compound; symmetry; theory; result; experiment
millerite (nickel(II) sulfide); R3m; DFT-r2SCAN; largest spin moment within a sphere 0.57 μB; NiS (phase not stated): ordered moment = 1.7 μB (for Ni, antiferromagnetic phase, absolute moment)
Cu₃(SeO₃)₂Cl₂; P-1; r2SCAN+U; largest spin moment within a sphere 0.71 μB; -
Sr₂OsO₅; Pnma; DFT-r2SCAN; "largest spin moment within a sphere 0.69 μB; best other order less best altermagnet -41 meV per magnetic atom"; -
Sr₂ZnRuO₅; Cmc2₁; DFT-r2SCAN; "largest spin moment within a sphere 1.06 μB; best other order less best altermagnet -17 meV per magnetic atom"; -
Mg14CrAl; Amm2; DFT-r2SCAN; largest spin moment within a sphere 4.02 μB; -
K₂MgNp₂S₆; C2/m; r2SCAN+rVV10; largest spin moment within a sphere 2.93 μB; -
CrRhAs; P-62m; DFT-r2SCAN; largest spin moment within a sphere 3.42 μB; ordered moment = 2.21 μB (for Cr, 3.5 K, neutron powder diffraction)
Cr₃Mn₃P₂; C2; DFT-r2SCAN; "largest spin moment within a sphere 3.24 μB; best other order less best altermagnet -14 meV per magnetic atom"; -
gadolinium oxynitrate; Aem2; r2SCAN+rVV10; "largest spin moment within a sphere 6.84 μB; mean spin splitting in the top 1 eV of filled states 0.008 eV; mean spin splitting in the bottom 1 eV of empty states 0.004 eV"; -
CmB₃O₆; C2/c; DFT-r2SCAN; largest spin moment within a sphere 6.46 μB; -
Ti₄FeGe₃; I4/mcm; DFT-r2SCAN; largest spin moment within a sphere 2.78 μB; -
Cs₂RuBr₅Cl; I4mm; r2SCAN+rVV10; largest spin moment within a sphere 1.36 μB; -